| Compound | Symmetry | Case | experiment | Method | Remark | Result |
|---|---|---|---|---|---|---|
| InGaAlAs3 | P3m1 | - | - | hybrid DFT (HSE06) | - | calculated widest DOS gap near the Fermi level EF 1.005 eV; calculated E_gap (HOMO-LUMO) 1.005 eV |
| CsAlO2 | Fd-3m | substitutional Sn impurity at the Al site (SnAl), 1 in 8 | - | PBEsol+D3 | - | calculated widest DOS gap near the Fermi level EF 1.867 eV; calculated E_gap (HOMO-LUMO) 0.315 eV |
| InAl2Sb3 | Cm | neutral Al-on-In antisite (AlIn), 30-atom cell | - | HSE06@PBE | - | calculated widest DOS gap near the Fermi level EF 1.543 eV; calculated E_gap (HOMO-LUMO) 1.543 eV |
| BiTeI | P3m1 | neutral interstitial H atom (H(i)), 27-atom cell | undoped BiTeI (P3m1): optical gap = 0.45 eV (295 K, indirect edge, includes energy of participating phonon, absorption edge) | r²SCAN+D3(BJ) | - | calculated widest DOS gap near the Fermi level EF 0.763 eV; calculated E_gap (HOMO-LUMO) 0.000 eV |
| beta-Ge3N4 | P63/m | - | - | PBE0@PBE | - | calculated widest DOS gap near the Fermi level EF 3.883 eV; calculated E_gap (HOMO-LUMO) 3.883 eV |
| MoSSe | P-6m2 | - | MoSSe (P3m1): optical gap = 1.68 eV (film, 1 layer, photoluminescence) | DFT (PBEsol) | - | calculated widest DOS gap near the Fermi level EF 0.677 eV; calculated E_gap (HOMO-LUMO) 0.677 eV |
| Mg2ZnO3 | P-3m1 | - | - | HSEsol | - | calculated widest DOS gap near the Fermi level EF 4.577 eV; calculated E_gap (HOMO-LUMO) 4.577 eV |
| ordered YSc0.5In0.5N2 | R3m | neutral Y vacancy (VY) (site 1 of 2), 32-atom cell | - | DFT (PBEsol) | - | calculated widest DOS gap near the Fermi level EF 1.182 eV; calculated E_gap (HOMO-LUMO) 0.000 eV |
| MgCoGeO4 | Imma | - | - | hybrid DFT (HSE06) | doubtful | calculated widest DOS gap near the Fermi level EF 3.270 eV |
| ordered Ge0.5Si2.5N4 | Pm | - | - | DFT (r2SCAN) | - | calculated widest DOS gap near the Fermi level EF 4.686 eV; calculated E_gap (HOMO-LUMO) 4.686 eV |
| ordered Mo0.25W0.75S2 | Imm2 | neutral S vacancy (VS) (site 3 of 4), 24-atom cell | Mo0.25W0.75S2 (alloy, P63/mmc): optical gap = 1.9 eV (1 layer, reflectance contrast at room temperature) | GFN1-xTB (tight binding) | - | calculated widest DOS gap near the Fermi level EF 0.529 eV; calculated E_gap (HOMO-LUMO) 0.529 eV |
| ordered Cd0.2Zn0.8Se | Cm | neutral Cd-on-Zn antisite (CdZn) (site 2 of 4), 30-atom cell | Cd0.2Zn0.8Se (alloy, zincblende, F-43m): band gap = 2.37 eV (film, 300 K, spectroscopic ellipsometry) | PBEsol+D3(BJ) | - | calculated widest DOS gap near the Fermi level EF 0.812 eV; calculated E_gap (HOMO-LUMO) 0.812 eV |
| TaCl2I2 | Immm | neutral Cu interstitial, 30-atom cell | - | DFT (LDA) | doubtful: the moment doesn't fit the electron count, so bands are partly filled on this k-mesh | calculated widest DOS gap near the Fermi level EF 0.857 eV; calculated E_gap (HOMO-LUMO) 0.000 eV |
| LaH2F | P6/mmm | - | - | DFT (PBEsol) | - | calculated widest DOS gap near the Fermi level EF 2.323 eV; calculated E_gap (HOMO-LUMO) 2.323 eV |
| 21R-SiC | - | - | band gap = 2.86 eV (21R, 4.2 K, indirect, exciton gap (exciton binding energy not added)) | r²SCAN+rVV10 | - | calculated widest DOS gap near the Fermi level EF 2.191 eV; calculated E_gap (HOMO-LUMO) 2.191 eV |
| TiSiO4 | P2 | - | - | HSE03 | - | calculated widest DOS gap near the Fermi level EF 5.515 eV; calculated E_gap (HOMO-LUMO) 5.515 eV |